Calculated properties

Task: estimate the PBE result for Ca2O6SnTi (P4/mmm, #123) (remark: without LO-TO splitting).
Answer: top zone-centre optical mode 814 cm⁻¹

Q: What does PBEsol give for Na3As-type lithium phosphide (+1% biaxial strain in the (0001) plane) (remark: without LO-TO splitting)?
A: The top zone-centre optical mode is 488 cm⁻¹.

Q: What does PET-OMat-S (machine-learned potential) give for MgNiZn2 (P4/mmm, #123) (remark: without LO-TO splitting)?
A: The top zone-centre optical mode is 231 cm⁻¹.

Task: estimate the PBEsol result for L12 Pd3Au (Pm-3m) (remark: without LO-TO splitting).
Answer: top zone-centre optical mode 211 cm⁻¹

Q: What does LDA give for a nanosheet of SnO (stannous oxide) (+2% biaxial strain in its plane) (remark: without LO-TO splitting)?
A: The top zone-centre optical mode is 519 cm⁻¹.

Task: estimate the LDA result for CuPt-ordered In0.5Ga0.5Sb (R3m, #160) (at 1 GPa) (remark: without LO-TO splitting).
Answer: top zone-centre optical mode 222 cm⁻¹

Task: estimate the PBEsol result for HfO2 (hafnia) (P42/mnm, #136) (on the lattice of TiO2) (remark: without LO-TO splitting).
Answer: top zone-centre optical mode 1023 cm⁻¹
When unstrained HfO2 (monoclinic, P21/c) is measured, the highest zone-centre phonon is 774 cm⁻¹ (highest Raman-active mode, Raman spectroscopy).

Task: estimate the PBE result for wurtzite GaP (P63mc) (+1% biaxial strain in the (0001) plane) (remark: without LO-TO splitting).
Answer: top zone-centre optical mode 351 cm⁻¹
When unstrained GaP (zincblende, F-43m) is measured, the highest zone-centre phonon is 365 cm⁻¹ (quoted experimental phonon frequency).

Q: What does PBEsol give for rutile titania (P42/mnm, #136) (-1% biaxial strain in the (001) plane) (remark: without LO-TO splitting)?
A: The top zone-centre optical mode is 813 cm⁻¹.
When unstrained TiO2 (rutile, P42/mnm) is measured, the highest zone-centre phonon is 826 cm⁻¹ (Raman-active B2g mode).

Q: What does PET-OMAD-S+D3(BJ) (machine-learned potential) give for ordered Sc0.5In0.5N (R-3m, #166) (remark: without LO-TO splitting)?
A: The top zone-centre optical mode is 591 cm⁻¹.

Q: What does vdW-DF give for Na3LiBr4 (P-43m) (remark: without LO-TO splitting)?
A: The top zone-centre optical mode is 281 cm⁻¹.

Task: estimate the MACE-MPA-0+D3(BJ) (machine-learned potential) result for S6SnZn5 (P3m1, #156) (remark: without LO-TO splitting).
Answer: top zone-centre optical mode 338 cm⁻¹

Q: What does rVV10 give for Br2PPbSc (P-6m2, #187) (remark: without LO-TO splitting)?
A: The top zone-centre optical mode is 380 cm⁻¹.

Q: What does PBE give for AsCuK2 (Cmcm, #63) (-2.25% biaxial strain in the (001) plane, other dimensions held) (remark: without LO-TO splitting)?
A: The top zone-centre optical mode is 274 cm⁻¹.

Task: estimate the Tersoff (force field) result for ordered Si0.5Ge0.5 (Pmna, #53) (+3% shear strain between [100] and [010]) (remark: without LO-TO splitting).
Answer: top zone-centre optical mode 518 cm⁻¹
As measured, Si0.5Ge0.5 (diamond-type random alloy, Fd-3m) has a highest zone-centre phonon of 490 cm⁻¹ (film, 300 K, Raman scattering).

Q: What does MACE-MPA-0+D3(BJ) (machine-learned potential) give for GeO4Ti (F-43m, #216) (at 3 GPa) (remark: without LO-TO splitting)?
A: The top zone-centre optical mode is 995 cm⁻¹.